NiAs-type IrSn, +0.75% equibiaxial strain in (11-20) by DFT-r2SCAN => a-axis length 4.007 Å, length of lattice vector c 5.685 Å, mass density 13.17 g/cm^3, mean nearest-neighbour (NN) spacing 2.705 Å, shortest center-to-vertex distance in the Ir coordination polyhedron 2.705 Å, maximum first-shell bond length around iridium 2.842 Å; vs experimental value: unstrained IrSn (NiAs type, P63/mmc): a = 3.99 Å
Na2FeC5N6H4O3 [Pnnm], -3% equibiaxial strain in (001) by DFT-r2SCAN => cell volume per atom 12.9 Å^3/atom; vs experimental value: unstrained Na2FeC5N6H4O3 (Pnnm): volume = 13.47 Å³/atom (100 K, diffraction)
Nb3Pd2 [I4/mmm] by SCAN (remark: doubtful: it includes the strain energy of another functional's geometry) => ΔEf -0.29 eV atom⁻¹
ordered Mg0.5Zn0.5S0.75Se0.25 [P3m1] by HSE03 => calculated electronic band gap 2.81 eV
Ca2AuO2I [R-3m], +0.75% equibiaxial strain in (10-10) by DFT-HSE06 => photon energy at which the absorption coefficient reaches 10 μm⁻¹ 4.227 eV, reflectivity at 589 nm 12.98 %, n(589 nm) 2.126, extinction coefficient k at 589 nm 0.000, n(193 nm) 2.519, extinction coefficient k at 193 nm 1.212
silver copper sulfide [Cmcm] by DFT-r2SCAN => a-axis length 3.935 Å, b-axis length 6.767 Å, length of lattice vector c 8.263 Å, mass density 6.143 g/cm^3, mean nearest-neighbour (NN) spacing 2.317 Å; vs experimental value: a = 4.06, b = 6.66, c = 7.99 Å (diffraction, on the paper's own axes), density = 6.26 g/cm³ (stromeyerite, from X-ray cell)
selenium [C2/c] by rev-vdW-DF2 => direction-averaged hole mass mh (harmonic mean) 0.525 m_0; vs experimental value: Se (trigonal, P3121): hole mass = 1.4 m_e (density-of-states)
HfMnCoPt [Pmmm], -1% equibiaxial strain in (001) by optB86b-vdW => net magnetization 0.94 μB/atom